Simulation summary

Formula & Space group & System & experiment & Theory & Remark & Result \\
\hline
Bi$_2$Sr$_3$S$_6$ & R$\bar{3}$m & lattice parameters set to Sr$_3$Bi$_2$Se$_6$ values & - & DFT (LDA) & doubtful: a control may not isolate what it is meant to, or may not be quite as described & calculated E$_g$^dir 1.299 eV \\
InBiTe$_3$ & R3m & - & - & optB86b-vdW & doubtful: the gap is so narrow that the bands may be crossed or inverted & calculated E$_g$^dir 0.928 eV \\
4H-silicon carbide & - & - & SiC (cubic, F-43m): smallest direct gap 6.0 eV (300 K) & evGW@r2SCAN & - & calculated E$_g$^dir 4.724 eV \\
BaSbS$_2$F & P2$_1$/c & - & - & HSE06+D3(BJ) & - & calculated E$_g$^dir 2.673 eV \\
ordered Cs$_{0.5}$Rb$_{0.5}$HCl$_2$ & I422 & at 1 GPa & - & DD-PBE0 & - & calculated E$_g$^dir 8.638 eV \\
C$_4$H$_{12}$Ag$_2$N$_4$O$_8$Pt & P2$_1$/c & - & - & HSE06+D3 & - & calculated E$_g$^dir 3.086 eV \\
TlBa$_2$PCl$_2$ & P$\bar{6}$m2 & uniaxial strain ∥ [1$\bar{1}$00]: -0.75% & - & PBE0@PBE & - & calculated E$_g$^dir 2.024 eV \\
ordered Ba$_{0.25}$Sr$_{0.75}$S & P4/mmm & - & - & RS-DDH & - & calculated E$_g$^dir 3.649 eV \\
HfZrTiO6 & I4mm & - & - & sX-LDA & - & calculated E$_g$^dir 3.160 eV \\
cubic KTO & - & starting from the Pm-3m structure & smallest direct gap 4.15 eV (295 K, spectroscopic ellipsometry) & TASK & - & calculated E$_g$^dir 3.822 eV \\
Ga$_2$Ca$_2$O$_5$ & Ima2 & uniaxial strain ∥ [010]: +1.2% & - & WC & - & calculated E$_g$^dir 2.219 eV \\
C$_8$H$_{26}$Al$_2$N$_4$ & P$\bar{1}$ & at 1.5 GPa & - & DSH & - & calculated E$_g$^dir 7.158 eV \\
K3SeF & Pm-3m & on the lattice of K3TeF & - & HSE06@PBE & - & calculated E$_g$^dir 2.866 eV \\
magnesium orthogermanate & Fd$\bar{3}$m & at 2.5 GPa & Mg2GeO4 (spinel, Fd-3m): optical gap 5.1 eV (film, spectroscopic ellipsometry) & WC & - & calculated E$_g$^dir 3.493 eV \\
PtSSe & P6$_3$mc & - & - & revPBE0 & - & calculated E$_g$^dir 2.252 eV \\
ordered Sn$_{0.5}$Ge$_{0.5}$Bi$_2$Te$_4$ & Cm & uniaxial strain ∥ [010]: +1.5% & - & HSE06@PBE & doubtful: the k-points may have missed a band edge, or a crossing of bands & calculated E$_g$^dir 0.298 eV \\
AuScSr$_2$O$_6$ & Fm$\bar{3}$m & at 3 GPa & - & DFT (LDA) & - & calculated E$_g$^dir 1.685 eV \\
Al$_2$GaSc$_3$N$_6$ & Cm & uniaxial strain ∥ [001]: +1.6% & - & DFT-HSE06 & - & calculated E$_g$^dir 3.882 eV \\
AuS2Cl & C2221 & - & - & DD-r2SCANH & - & calculated E$_g$^dir 2.047 eV; median energy of optical excitations 3.581 eV \\
PbB$_2$ZrO$_6$ & R$\bar{3}$ & - & - & GLLB-SC & - & calculated E$_g$^dir 7.039 eV \\
C$_8$H$_6$BrN$_3$O$_2$ & P$\bar{1}$ & biaxial ε$_∥$ = +2.4%, (001) plane & - & TASK & - & calculated E$_g$^dir 3.588 eV \\
C$_5$H$_8$Se$_3$ & C2/c & - & - & HSE06+D3 & - & calculated E$_g$^dir 2.728 eV; harmonic average of the effective mass of holes over crystal directions 2.332 m_e \\
C22H25Br2NO2S2Sn & P-1 & - & - & HSE06+D3(BJ) & - & calculated E$_g$^dir 2.535 eV; harmonic average of the effective mass of holes over crystal directions 4.188 m_e \\
CaPb2O5 & C2/c & - & - & PBEsol+D3 & - & calculated E$_g$^dir 0.461 eV \\
Y$_4$In$_3$BN$_8$ & P3m1 & at 5 GPa & - & DFT-r2SCAN & - & calculated E$_g$^dir 0.668 eV \\
MgPb2ZnTe4 & Pmm2 & on the lattice of MgCd2ZnTe4 & - & B3LYP & doubtful: the cells may differ in a second way, such as a distortion that only some of them made, so their differences needn't come from the stated change & calculated E$_g$^dir 1.211 eV \\
C$_2$H$_{10}$N$_2$O$_5$ & P2$_1$2$_1$2 & biaxial ε$_∥$ = +1.6%, (100) plane & - & HSE06+D3 & - & calculated E$_g$^dir 5.142 eV; E(ε) − E(0) 0.498 meV atom⁻¹; mean in-plane stress (negative in compression) 0.975 GPa \\
SnAl$_2$I$_6$ & R3 & - & - & B3PW91 & - & calculated E$_g$^dir 3.362 eV \\
Hf$_2$SnSrO$_6$ & R3 & - & - & evGW0@r2SCAN & - & calculated E$_g$^dir 4.676 eV \\
Ag$_3$CuSi$_2$Se$_6$ & P1 & at 6 GPa & - & MS-PBEl & - & calculated E$_g$^dir 0.766 eV \\
Ag$_3$AsO$_3$ & R3c & biaxial ε$_∥$ = +1.5%, (0001) plane & - & TASK & - & calculated E$_g$^dir 2.779 eV \\
NbNO$_2$F$_6$ & C2/m & at 1 GPa & - & HSE06+D3 & - & calculated E$_g$^dir 6.098 eV \\